ScAsS4 (space group I-4) by SCAN+rVV10 → enthalpy of formation -0.81 eV atom⁻¹
BrCl5Cs2Ni (space group I4mm, tetragonal) by sX-LDA (remark: doubtful: the cell may not be fully relaxed) → reciprocal of the direction-averaged inverse hole effective mass 1.917 m_0
Cl3CsIIn2Tl (space group Pm, monoclinic) by PBEsol → enthalpy of formation -1.04 eV atom⁻¹
O6P4S (space group P21/c, monoclinic), 2 GPa by RS-DDH → calculated lowest direct bandgap 5.286 eV
In3MnNi2 (space group P4/mmm, tetragonal) by PBEsol → average DOS within approximately ±0.4 eV of the Fermi level 0.547 states/eV per atom, maximum local spin moment 3.193 μB
C2CoTi (space group P4/nmm, tetragonal) by PBEsol → average DOS within approximately ±0.2 eV of the Fermi level 0.552 states/eV per atom
B4GaMn2W (space group Pmmm, orthorhombic) by r²SCAN (remark: doubtful) → enthalpy of formation -0.24 eV atom⁻¹
CuMoO4 (space group P4/nbm) by PET-OMat-S (machine-learned potential) → cell volume per atom 10.9 Å^3/atom [experiment: CuMoO4 (P-1): volume = 12.68 Å³/atom (diffraction)]